Computed values

Within DFT-HSE06, SrCu₂Se₂ [I4/mmm] (constrained to the SrCu₂S₂ lattice) is found to have a mean distance to the nearest neighbour of 2.581 Å and a mean distance from the Se site to its 4 nearest neighbours of 2.445 Å. Within SG4, Ti3Co2Cu3 [P-62m] is found to have a volume of 13.0 Å³/atom. Within TM, HfNi₄Cu [F4̄3m] (constrained to the TaNi₄Cu lattice) is found to have a calculated band gap of 0.00 eV. Hf3RuIn2 [P4/mmm] was studied in LAK, where its volume equals 21.0 Å³/atom. Within HSE06+D3(BJ), ordered AlOI₀.₇₅Br₀.₂₅ [Cm] (constrained to the Sc₄O₄I₃Br lattice) is found to have a calculated band gap of 2.81 eV. TiSeTe [P6₃mc] was studied in HSE06+D3(BJ), where its volume equals 23.1 Å³/atom. Cs₂GeCl₄Br₂ [I4/mmm] was studied in DFT-PBEsol, where its static dielectric constant equals 6.2. TaVO₅ [P1̄] was studied in DFT-r2SCAN, where its volume equals 11.1 Å³/atom. Experiment gives TaVO5 (Pnma) a volume of 16.19 Å³/atom (diffraction). Within DFT-PBEsol, ZrTi₂TaGe₂ [P4mm] (remark: without LO-TO splitting) is found to have a highest zone-center phonon frequency of 356 cm-1. Mn₂FeSn₃ [Cmmm] was studied in SevenNet-0 (machine-learned potential) (remark: without LO-TO splitting), where its highest zone-center phonon frequency equals 226 cm-1. Within SG4, CaTaN2 [R-3m] is found to have a formation energy of -1.30 eV/atom. In the lab, it shows a formation enthalpy of -643.7 kJ/mol, or -1.668 eV/atom (powder, high-temperature oxide melt drop solution calorimetry). Within DFT-r2SCAN, ordered Mg₀.₄Zn₀.₆O [R3m] is found to have a static dielectric constant of 7.5.